Simulation summary

Mg6LuNaS8 (space group R-3m, no. 166) by HSE06 hybrid DFT -> net moment 0.00 μB/atom
AlMg2BiTe2 (space group P3m1, no. 156) by r2SCAN+rVV10 -> net moment 0.00 μB/atom
TiV4C5 (space group R-3m) by r2SCAN meta-GGA -> net moment 0.00 μB/atom
ThTe5 (space group Cmcm, no. 63) by r2SCAN+D4 -> net moment 0.00 μB/atom
InCuSiTe4 (space group I-4, no. 82) by r2SCAN meta-GGA -> net moment 0.00 μB/atom
Pt3ScB (space group Cmm2, no. 35) by r2SCAN meta-GGA -> net moment 0.00 μB/atom
GaCo4Y (space group Cmmm, no. 65) by revTPSS -> net moment 0.00 μB/atom; vs observed: GaCo4Y (alloy, P6/mmm): saturation moment per atom = 0.7167 μB (4 K, magnetisation to 9 T)
YLu5N4 (space group R-3m, no. 166) by r2SCAN meta-GGA (remark: the magnetic order is undecided) -> net moment 0.15 μB/atom
K3(O2)I (space group P4/mmm) by r2SCAN+rVV10 -> net moment 0.00 μB/atom
ordered NaSr0.5Ca0.5HgBi (space group I-42d, no. 122) by r2SCAN+rVV10 -> net moment 0.00 μB/atom
Sb2Se2S (space group R3m, no. 160) by r2SCAN+rVV10 -> net moment 0.00 μB/atom
NbTi2Te6 (space group P-31m, no. 162) by r2SCAN+D4 (remark: the magnetic order is undecided) -> net moment 0.00 μB/atom
VHfB4 (space group Pbam, no. 55) by HSE06 hybrid DFT -> net moment 0.12 μB/atom
TaLaCa2O6 (space group P21, no. 4) by r2SCAN meta-GGA -> net moment 0.00 μB/atom
PbIn3Ni4TiZr3Li3 (space group Cm, no. 8) by HSE06 hybrid DFT -> net moment 0.00 μB/atom
Cd4SeS3 (space group I-42m) by r2SCAN+rVV10 -> net moment 0.00 μB/atom
CoRuN2 (space group I-42d) by r2SCAN meta-GGA -> net moment 0.17 μB/atom
Th2Bi2O6Se (space group Pnnm, no. 58) by HSE06 hybrid DFT -> net moment 0.00 μB/atom
AgScTe2 (space group P3m1) by HSE06 hybrid DFT -> net moment 0.00 μB/atom
BaWNF5 (space group Pmn21) by HSE06 hybrid DFT -> net moment 0.00 μB/atom
BaGe2P2 (space group R-3m) by r2SCAN meta-GGA -> net moment 0.00 μB/atom
Ge24Se5 (space group Imm2, no. 44) by r2SCAN meta-GGA -> net moment 0.00 μB/atom
InNb2Zr2 (space group P4/nmm, no. 129) by r2SCAN meta-GGA -> net moment 0.00 μB/atom
Os2RuRe (space group P-6m2, no. 187) by r2SCAN meta-GGA -> net moment 0.00 μB/atom
MoAu2O4 (space group C222, no. 21) by r2SCAN+rVV10 -> net moment 0.00 μB/atom
MgTa2O4 (space group Pbcn) by r2SCAN meta-GGA -> net moment 0.00 μB/atom
Y3Sb2Te3 (space group I4/mmm) by r2SCAN+rVV10 -> net moment 0.00 μB/atom
Ni2CoFe3 (space group P-3m1, no. 164) by r2SCAN meta-GGA -> net moment 2.10 μB/atom
Li3CuO2F2 (space group C2/m) by r2SCAN+rVV10 -> net moment 0.00 μB/atom
CrBaCsN3 (space group Cmce, no. 64) by r2SCAN meta-GGA -> net moment 0.00 μB/atom
Ru2TaSc (space group Fm-3m, no. 225) by r2SCAN meta-GGA -> net moment 0.00 μB/atom
PbSb2O6-type CaSb2O6 (space group P-31m) by r2SCAN meta-GGA -> net moment 0.00 μB/atom